Calculations on MgBeSi (P4/nmm) with r2SCAN yield a formation energy of 0.01 eV atom⁻¹.
Calculations on Na$_2$TiSi$_4$O$_{11}$ (I4) with r²SCAN, for one domain at 0 K yield an absolute c-axis piezoelectric strain coefficient d$_{33}$ of 4.6 pC/N.
Calculations on Pd3Bi3I (P63/m) with the learned potential PET-MAD, at its own relaxed structure and not DFT's yield a mean atomic volume of the MLFF-optimized structure of 27.79 Å³/atom, a formation energy from a machine learning potential at its own optimized geometries of -0.259 eV atom⁻¹ and an energy relative to competing phases from a machine-learning potential at its own optimized geometries of 84 meV atom⁻¹.
With r2SCAN, we obtain for Ba$_2$Ca$_2$TlBi (P4mm) a mean atomic volume of 39.9 Å³/atom.
With r2SCAN, we obtain for K$_2$Lu$_3$Zn$_5$Ge$_5$ (P3m1) a net magnetization of 0.00 Bohr magnetons per atom.
Calculations on SrAu4Zn (Cmmm) (wavelength: 827, thickness: 10) with r²SCAN+rVV10 yield a C* (CIE L*C*h) of 15, a flat-surface solar absorptance of 25 %, a T$_{vis}$ (daylight, 10 nm thick film) of 48 %, a width of the photon-energy range with indefinite permittivity of 0.00 eV and an absolute reflectance anisotropy between polarizations at 827 nm of 20 points.
Calculations on Li$_2$PdCu$_2$ (R$\bar{3}$m) with phonons alone in r²SCAN, at 300 K yield a r2SCAN electron mean free path at 300 K of 19.4 nm.
Calculations on NaYZnSe$_3$ (R3m) with r²SCAN+rVV10 yield a crystal density of 4.69 g/cm³, an E$_{hull}$ (compound itself excluded from the hull) of 44 meV atom⁻¹ and a cohesion energy of 4.11 eV atom⁻¹.
With r²SCAN+rVV10, we obtain for La$_2$O$_2$(SO$_4$) (C2/c) a lowest optical phonon frequency of 89 1/cm, a maximum zone-center phonon frequency with LO-TO splitting of 1207 1/cm, a combined spectral width of the hyperbolic regions of 488 1/cm and an ω$_{min}$ of the polar optical modes of 89 1/cm.
With PBE, we obtain for SrSn2Bi (P4/mmm) a net magnetization of 0.00 Bohr magnetons per atom.
When ZrTiO4 (alloy, Pbcn) is measured, the formation enthalpy is -2024 kJ/mol (298.15 K, oxide-melt solution calorimetry). With PBEsol, we obtain for ZrTiO$_4$ (Pnc2) a formation energy of -3.28 eV atom⁻¹.
With r2SCAN, we obtain for Cr3AlSi5 (C2) a formation energy of -0.23 eV atom⁻¹.
Calculations on MgPt7 (Fm-3m) with r2SCAN yield a phonon-limited resistivity at 300 K along the most conductive direction (r2SCAN) of 11.42 uOhm cm.
Calculations on LiTaWO$_4$ (Pm) (temperature: 300) with Boltzmann equation in PET-MAD, on a structure that the potential relaxed and DFT didn't yield a ratio of coherences' conductivity κ$_C$ to total lattice thermal conductivity at 300 K (Boltzmann equation, machine-learned force field) of 1 %, a 4ph share of the total scattering rate of heat-carrying phonons at 300 K (phonon BTE with an ML potential) of 10 % and a thermal-conductivity-weighted median phonon mean free path at 300 K from the BTE with a machine-learning interatomic potential of 71.8 nm.
In experiments on TiZnAl2 (alloy, Pm-3m), the formation enthalpy is -140 kJ/mol (300 K, direct drop calorimetry). Calculations on TiZnAl$_2$ (P4/mmm) with r2SCAN yield a formation energy of -0.42 eV atom⁻¹.
Calculations on orthorhombic Ca$_2$Si with a calculation of effective masses (r²SCAN on HSE06's structure, without spin-orbit coupling) yield a ⟨m$_h$*⟩ of 0.57 m_0, an electron DOS mass of 0.39 m_0, a lightest principal electron mass of 0.14 m_0, a m*$_e$ along the heaviest axis of 0.73 m_0, an interband spacing to the next-higher band at the electron band edge of 0.79 eV and a hole density-of-states effective mass of 0.93 m_0.